Computed values

r²SCAN run on Ca₃Ni₂Sn₃ [Cmcm] finished: V/N = 23.2 Å^3/atom
r2SCAN+rVV10 run on UHf4C5 [R-3m] finished: V/N = 13.0 Å^3/atom
r²SCAN run on Zr12Nb4C16N [R3m], no spin finished: V/N = 12.4 Å^3/atom
r²SCAN run on NaBa4B3N6 [Im-3m] finished: V/N = 17.7 Å^3/atom; vs lab value: volume 17.72 Å³/atom (diffraction)
r²SCAN run on Cu₂HgGeSeS₃(001) surface [Cm] (remark: may be polar) finished: surface energy σ = 0.79 J/m²
r2SCAN+rVV10 run on VSe₂Br₂ [P1̄] finished: calculated smallest direct gap = 1.13 eV
the study of doping limits (r2SCAN+rVV10, against HSE06's band edges) run on Ca₃PbS₄ [Pm3̄m] finished: p-type pinning level E_pin − E_VBM = -1.85 eV, n-type doping limit below the CBM = 0.71 eV
the study of a defect (r2SCAN, along one configuration coordinate) run on AgMoO₂(PO₄) [P2₁/c], Sb_Mo finished: full width at half height of the defect luminescence band at 300 K = 0.44 eV, HR factor of the defect = 7.9